Compound; Symmetry; System; Theory; Remark; Result; experimental value
Ag2PdP2O7; C2/c; +1% biaxial strain in the (010) plane; DFT (LDA); -; average of the two in-plane principal stresses (tension taken as positive) 1.268 GPa; -
hexagonal Rh5B4; P6_3/mmc, hexagonal; -; MACE-MPA-0 (machine-learned potential); -; atomic volume 10.9 Å^3/atom; volume 10.72 Å³/atom (diffraction)
rhombohedral ScGeSbTe4; R3m, rhombohedral; -; rVV10; -; calculated band gap 0.00 eV; -
FeSi-type RuSi; P2_13, cubic; +1.5% uniaxial strain along [001]; DFT (LDA); -; "strain energy per atom 1.707 meV/atom; longitudinal stress in uniaxial tension (+) or compression (−) 2.824 GPa"; -
trigonal PtSnS4; P3m1, trigonal; -; DFT (PBE); -; m_h* (harmonic average over directions) 1.096 m0; -
AgCl; P63mc; -; HSE06@PBE; -; calculated band gap 2.61 eV; AgCl (phase not stated): band gap 3.2 eV (50 K)
MgZn3O4; P3m1; -3% uniaxial strain along [0001], other dimensions held; HSE06@PBE; -; calculated minimum direct band gap 2.997 eV; MgZn3O4 (alloy, P63mc): band gap 3.83 eV (film, optical absorption)
trigonal MoHfCN; P3m1, trigonal; +3% biaxial strain in the (0001) plane; WC; -; "DOS within ~0.2 eV of E_F 0.495 states/eV per atom; mean carrier speed at the Fermi energy 3.798 10⁵ m/s; strain energy per atom 36.28 meV/atom; average of the two in-plane principal stresses (tension taken as positive) 16.04 GPa"; -
CdTe; -; +1% biaxial strain in the (111) plane; DFT (PBE); without LO-TO splitting; highest optical phonon frequency at Γ 129 cm⁻¹; unstrained CdTe (F-43m): highest zone-centre phonon 141 cm⁻¹ (Raman scattering)
CsCl-type CsBr; Pm-3m, cubic; -1.2% biaxial strain in the (110) plane; DFT (LDA); -; calculated minimum direct band gap 4.613 eV; unstrained CsBr (Pm-3m): band gap 7.3 eV
trigonal GeSi3O8; P3m1, trigonal; -; DFT (PBE); doubtful: it includes the strain energy of another functional's geometry; formation energy from the elements -2.43 eV atom⁻¹; -
SnWO5; I4mm; at 6 GPa; B3LYP; -; calculated minimum direct band gap 4.389 eV; -
rhombohedral AlNiBi2O6; R3, rhombohedral; -; DFT (LDA); doubtful: it includes the strain energy of another functional's geometry; formation energy from the elements -1.64 eV atom⁻¹; -
trigonal ZnCd3Se3Te; P3m1, trigonal; -; DFT (PBEsol); -; "m_h* (harmonic average over directions) 0.176 m0; shear modulus (VRH average) 16.60 GPa; E_VRH 44.97 GPa; elastic modulus C11 74.96 GPa; elastic modulus C12 42.32 GPa"; -
rhombohedral AlGa2InO6; R3, rhombohedral; -; MACE-MPA-0 (machine-learned potential); without LO-TO splitting; highest optical phonon frequency at Γ 650 cm⁻¹; -
Ba2Si; Fm-3m; -; DFT (PBE); -; "shear modulus (VRH average) 11.51 GPa; E_VRH 29.31 GPa; elastic modulus C11 49.97 GPa; elastic modulus C12 7.32 GPa; elastic modulus C44 7.42 GPa; ν (Hill average) 0.273"; -